Simulation summary

With derived from r²SCAN and from the RPA on formation and cohesion (on r²SCAN's orbitals), we obtain for iron diselenide (space group I-42d) an excess of the RPA's formation energy over the functional's of 0.08 eV per atom. With r²SCAN+rVV10, we obtain for Zn2AlO2(AsO4) (space group Pma2) a density of 5.23 g/cm³, an energy above competing phases of 28 meV/atom and a cohesive energy of 4.75 eV/atom. Calculations on Ag3PdGaO4 (space group P-3m1) with r2SCAN meta-GGA yield a magnetic moment of 0.0 μB per atom. Calculations on BiZn2RhO5 (space group Cmcm) with PET-MAD, harmonic, on a structure that the potential relaxed and DFT didn't yield a lowest optical phonon at Γ (negative if imaginary) by a learned potential of 18 cm⁻¹, a highest phonon at Γ without the LO shift by a learned potential of 597 cm⁻¹, a lowest phonon among the waves that double the cell (negative if imaginary) by a learned potential of 9 cm⁻¹, a most imaginary phonon (negative, or 0 if there is none) by a learned potential of 0 cm⁻¹, a top of the phonon spectrum by a learned potential of 601 cm⁻¹ and a mean phonon frequency by a learned potential of 318 cm⁻¹. With derived from diffusion Monte Carlo on cohesion (with LDA's fixed nodes) and from the RPA on formation and cohesion (on r²SCAN's orbitals), we obtain for AlSi5B23 (space group Cm) a shortfall of the RPA's cohesive energy of 0.37 eV per atom. With r²SCAN+rVV10, we obtain for SrCu2F6 (space group P21/c) a formation energy of -2.7 eV per atom. Calculations on In3Ti2N5 (space group P3) with r2SCAN meta-GGA yield a density of 6.20 g/cm³, an energy above competing phases of 68 meV/atom and a states at Fermi level of 0.13 per eV per atom. With r²SCAN+rVV10, we obtain for vanadia (space group P21/m) (NM calculation) a volume of 12 Å³ per atom. In experiments on V2O5 (Pmmn), the volume is 12.65 Å³/atom (diffraction). Calculations on V4ZnSi3 (space group P-6c2) with r2SCAN meta-GGA yield a volume of 13 Å³ per atom. With r2SCAN meta-GGA, we obtain for Sc2TiS4 (space group Fd-3m) a formation energy of -1.9 eV per atom. Calculations on Li2BaFeAlAs3 (space group Pmmn) with r2SCAN meta-GGA yield a bulk modulus of 53 GPa. Calculations on ordered MgTe0.8S0.2 (space group I-4m2) with the RPA on formation and cohesion (on r²SCAN's orbitals) yield a cohesive energy by the RPA of 3.05 eV per atom and a formation energy by the RPA of -1.20 eV per atom. With r²SCAN+rVV10, we obtain for lithium hydride (space group F-43m) a formation energy of -0.4 eV per atom. Measurements on LiH (NaCl type, Fm-3m) find a formation enthalpy of -21.666 kcal/mol. With r²SCAN+rVV10, we obtain for Si3As2Se3 (space group Cmc21) a volume of 24 Å³ per atom. Calculations on Hf3TiN2 (space group Amm2) with r²SCAN+DMFT at 600 K, paramagnetic yield a mass enhancement by DMFT of 1.05, an electronic heat capacity coefficient γ by DMFT, per formula unit of 6.4 mJ/(mol K²), a largest instantaneous local moment along one axis by DMFT of 1.48 μB, a paramagnet's largest lasting local moment along one axis by DMFT of 0.05 μB and a paramagnet's gap by DMFT of 0.0 eV. Calculations on BaCo2GeO6 (space group C2/c) with r²SCAN+U yield a magnetic moment of 0.0 μB per atom. Calculations on Ba2SnO3 (space group P21/c) with r2SCAN meta-GGA yield a formation energy of -2.5 eV per atom. Calculations on TiCoZnSb2 (space group I4/mmm) with r²SCAN+rVV10 yield a density of 6.97 g/cm³, an energy above competing phases of 260 meV/atom, a cohesive energy of 3.60 eV/atom and a states at Fermi level of 0.39 per eV per atom. Calculations on KCr3Si2O9 (space group P63/mmc) with r2SCAN meta-GGA yield a calculated band gap of 2.4 eV. Calculations on wolframite-type InVO4 (space group P2/c) with r2SCAN meta-GGA yield a density of 5.79 g/cm³, an energy above competing phases of 56 meV/atom and a cohesive energy of 5.28 eV/atom. As measured, InVO4 (phase not stated) has a density of 4.61 g/cm³ (crystalline phase). With r²SCAN+rVV10, we obtain for Y2BiO5 (space group P-1) a calculated band gap of 1.2 eV. Calculations on Ca2AlVO6 (space group Cc) with HSE06 hybrid DFT yield a calculated least direct gap of 2.74 eV. Calculations on Cs4MnFe3O8 (space group P-4) with HSE06 hybrid DFT yield a formation energy of -1.7 eV per atom. Calculations on the (010) surface of VCrMn4Co6B6 (space group Pm) with r2SCAN meta-GGA yield a surface energy of 3.0 J/m². With r²SCAN+rVV10, we obtain for K3CaY3Te7 (space group R3m) a density of 4.50 g/cm³, an energy above competing phases of 31 meV/atom and a cohesive energy of 4.21 eV/atom. With r2SCAN meta-GGA, we obtain for Ru2WO6 (space group I41/amd) a volume of 14 Å³ per atom. With r²SCAN+rVV10, we obtain for monoclinic GeAs (space group C2/m) a bulk modulus of 34 GPa. Calculations on Li3MoO5 (space group R-3m) with G0W0 from r²SCAN yield a least direct gap by G0W0 from r2SCAN of 5.43 eV and an excess of the least direct gap over the band gap by G0W0 from r2SCAN of 0.00 eV. With r2SCAN meta-GGA, we obtain for Ba2SrGe2 (space group P4/mbm) a density of 4.73 g/cm³, an energy above competing phases of 85 meV/atom, a cohesive energy of 3.33 eV/atom and a states at Fermi level of 0.95 per eV per atom. Calculations on Sc2ReOs5B2 (space group P4/mbm) with r2SCAN meta-GGA yield a formation energy of -0.4 eV per atom. With r2SCAN meta-GGA, we obtain for Li3Y2Fe5Te10 (space group C2/m) a density of 5.82 g/cm³, a cohesive energy of 3.58 eV/atom and a states at Fermi level of 0.448 per eV per atom. With r2SCAN meta-GGA, we obtain for GaAlBN3 (space group Pmm2) a calculated band gap of 2.3 eV.